Simulation summary

## LuYO$_2$Cl$_2$ in No. 99
r2SCAN results
volume: 16.5 Å³/atom

## RbLi3ZnO3 in Cmme, no. 67
r2SCAN results
volume: 11.8 Å³/atom

## SrNdThAl$_6$ in No. 183
r2SCAN results
volume: 25.2 Å³/atom

## Ca2(PO4)I in Pbcm
r2SCAN results
volume: 15.5 Å³/atom

## Lu$_3$InSe$_6$ in No. 148
r2SCAN+rVV10 results
volume: 26.4 Å³/atom

## InGaS$_3$ in No. 164
r2SCAN+rVV10 results
volume: 22.3 Å³/atom

## ZrTa$_4$B$_{10}$ in No. 191
r2SCAN results
volume: 9.3 Å³/atom

## K2ZnGe2O6 in C2221
r2SCAN results
volume: 15.4 Å³/atom

## PrGaSi in No. 109
r2SCAN results
volume: 21.5 Å³/atom

## icosahedral boron arsenide (B$_6$As)
HSE06+D3 results
volume: 8.9 Å³/atom

## LiRh6As4 in P-6m2
r2SCAN results
volume: 15.1 Å³/atom

## K$_4$BeP$_2$ in No. 166
r2SCAN+rVV10 results
volume: 31.6 Å³/atom
experiment: volume 32.36 Å³/atom (diffraction)